DFT results

According to r²SCANh, chalcopyrite CdSnP2 (using the r2SCAN-rVV10 relaxed structure) has a calculated lowest direct bandgap of 1.30 eV. Experiment gives it a band gap of 1.17 eV.